Calculations on SnSiO4 (space group P-3m1) with PET-OMAD-S (machine-learned potential) yield a cell volume per atom of 21.9 Å³/atom.
With DFT (r2SCAN), we obtain for LuAlO3 (space group Cm) a cell volume per atom of 11.9 Å³/atom.
With DFT (PBE), we obtain for aluminum tantalum niobium oxide (Al2TaNbO8) (space group Cm) (under biaxial strain of +2% in the (010) plane) a cell volume per atom of 12.4 Å³/atom.
In the lab, unstrained ZrO2 (P21/c) shows a volume of 11.74 Å³/atom (diffraction). With MACE-MPA-0+D3(BJ) (machine-learned potential), we obtain for rutile-type ZrO2 (space group P4_2/mnm) (under biaxial strain of -1% in the (001) plane) a cell volume per atom of 13.0 Å³/atom.